Ga$_3$AlN$_4$ [P3m1], +0.8% uniaxial strain along [0001]
functional: PBEsol
cell parameter a: 3.159 Å
c: 10.36 Å
ρ$_{calc}$: 5.418 g/cc
average nearest-neighbor distance ⟨d$_{NN}$⟩: 1.928 Å
shortest bond length from Ga to its first coordination sphere: 1.938 Å
first-shell Ga bond distance (max.): 1.967 Å

ThCr2Si2-type YIr$_2$Si$_2$, at 6 GPa
functional: LDA
cell parameter a: 3.978 Å
c: 9.735 Å
ρ$_{calc}$: 11.41 g/cc
average nearest-neighbor distance ⟨d$_{NN}$⟩: 2.487 Å
(V − V$_0$)/V$_0$: -2.789 %
measured: YIr2Si2 (ThCr2Si2-type (low-temperature polymorph), I4/mmm) at ambient pressure: a = 4.048 Å (300 K, powder XRD)

BaSrTiSnO6 [I-4]
functional: PBE
cell parameter a: 5.746 Å
c: 8.157 Å
ρ$_{calc}$: 6.011 g/cc
average nearest-neighbor distance ⟨d$_{NN}$⟩: 2.154 Å

SnGeO4 [P2/c], +2% biaxial strain in the (001) plane
functional: PBE
cell parameter a: 4.710 Å
cell length b: 5.715 Å
c: 4.986 Å
ρ$_{calc}$: 6.324 g/cc
average nearest-neighbor distance ⟨d$_{NN}$⟩: 1.937 Å
shortest bond length from Ge to its first coordination sphere: 1.906 Å

Gd$_3$Ag$_2$Al$_7$ [R$\bar{3}$m]
functional: PBE+U
cell parameter a: 5.593 Å
c: 26.50 Å
measured: a = 5.567, c = 26.382 Å (diffraction)

NbVO$_4$ [Cmmm], +2.25% biaxial strain in the (001) plane
functional: PBEsol
remark: not the ground state
cell parameter a: 6.698 Å
cell length b: 6.786 Å
c: 2.892 Å
ρ$_{calc}$: 5.252 g/cc
average nearest-neighbor distance ⟨d$_{NN}$⟩: 1.977 Å
shortest bond length from O to its first coordination sphere: 1.957 Å

W$_4$Se$_5$Te$_3$ [Cm], +0.75% uniaxial strain along [001]
functional: PBE+D3(BJ)
cell parameter a: 27.08 Å
cell length b: 3.357 Å
c: 5.844 Å
ρ$_{calc}$: 9.648 g/cc
average nearest-neighbor distance ⟨d$_{NN}$⟩: 2.583 Å
shortest bond length from Te to its first coordination sphere: 2.716 Å

Sb4S3Se3 [P21/m], +1% biaxial strain in the (001) plane
functional: r²SCAN+D3(BJ)
cell parameter a: 11.47 Å
cell length b: 3.949 Å
c: 11.64 Å
ρ$_{calc}$: 5.166 g/cc
average nearest-neighbor distance ⟨d$_{NN}$⟩: 2.562 Å
shortest bond length from Sb to its first coordination sphere: 2.462 Å

VPtNi [Imm2], +2% uniaxial strain along [100]
functional: PBEsol
cell parameter a: 2.705 Å
cell length b: 3.563 Å
c: 7.929 Å
ρ$_{calc}$: 13.24 g/cc
average nearest-neighbor distance ⟨d$_{NN}$⟩: 2.568 Å
shortest bond length from V to its first coordination sphere: 2.554 Å

Ti$_6$GaBSb [P$\bar{6}$]
functional: PBE
cell parameter a: 7.002 Å
c: 3.406 Å
ρ$_{calc}$: 5.620 g/cc
average nearest-neighbor distance ⟨d$_{NN}$⟩: 2.546 Å
shortest bond length from Ga to its first coordination sphere: 2.734 Å
first-shell Ga bond distance (max.): 2.750 Å

InGe$_2$TaTe$_8$ [Cm]
functional: PBE+D3(BJ)
cell parameter a: 15.31 Å
cell length b: 3.918 Å
c: 11.30 Å
ρ$_{calc}$: 7.178 g/cc
average nearest-neighbor distance ⟨d$_{NN}$⟩: 2.755 Å
conventional-cell β: 93.92 deg

SnPb$_3$Se$_4$ [Cmmm], -1.5% biaxial strain in the (001) plane
functional: PBE
cell parameter a: 8.600 Å
cell length b: 12.15 Å
c: 4.411 Å
ρ$_{calc}$: 7.613 g/cc
average nearest-neighbor distance ⟨d$_{NN}$⟩: 3.028 Å
shortest bond length from Se to its first coordination sphere: 3.002 Å